[PBEsol] RhZnCu4 (space group F-43m), using the RhAuCu4 cell parameters: electrical resistivity at 300 K = 16.9 μΩ·cm
[PBEsol] MnSn2 (manganese distannide) (space group Pnnm) (remark: not the ground state): E_f = 0.18 eV per atom [experimental value: MnSn2 (tetragonal, I4/mcm): formation enthalpy -27.4 kJ/mol (298 K)]
[r²SCAN] RbNaSb2S4 (space group C2) (remark: without LO-TO splitting): maximum zone-center phonon frequency (no LO-TO splitting) = 335 cm⁻¹
[PBEsol] TiAgCo4 (space group F-43m) (remark: doubtful; without LO-TO splitting): maximum zone-center phonon frequency (no LO-TO splitting) = 387 cm⁻¹
[MACE-MPA-0 (machine-learned potential)] VRh3 (space group Pm-3m), -0.75% uniaxial strain along [111]: V/N = 13.9 Å3/atom [experimental value: unstrained VRh3 (Pm-3m): volume 13.66 Å³/atom (diffraction)]
[sX-LDA] Cd2Zn2SeTe3 (space group P3m1): theoretical Eg = 0.82 eV
[AM05] MgHg3SeTe3 (space group Amm2): theoretical Eg = 0.00 eV
[WC] CoAg4Sn (space group C2/m): net magnetization = 0.27 μ_B/atom
[PBEsol] FeSeS (space group Pmn2_1) (remark: doubtful): static dielectric constant = 31.3
[r²SCAN] Pb6CdSTe6 (space group R3m), +1.5% (0001) biaxial strain: lowest zone-centre optic mode frequency (negative when imaginary) = -27.78 cm⁻¹
[HSE06] Mg2Zr2Ag (space group I4/mmm): V/N = 21.3 Å3/atom
[r²SCAN] SnGe6C (space group P3m1) (remark: without LO-TO splitting): maximum zone-center phonon frequency (no LO-TO splitting) = 595 cm⁻¹
[PBEsol] ZnO (space group F-43m): V/N = 11.8 Å3/atom [experimental value: ZnO (P63mc): volume 11.80 Å³/atom (diffraction)]
[LDA] LiAl2S3I (space group Cm) (remark: doubtful): directional harmonic mean hole mass ⟨1/mh*⟩⁻¹ = 0.716 m_0
[r2SCAN-L] SrLaAuIn (space group F-43m): V/N = 29.8 Å3/atom
[MACE-MPA-0+D3(BJ) (machine-learned potential)] Ti2Sn3S10 (space group P-3m1): V/N = 20.7 Å3/atom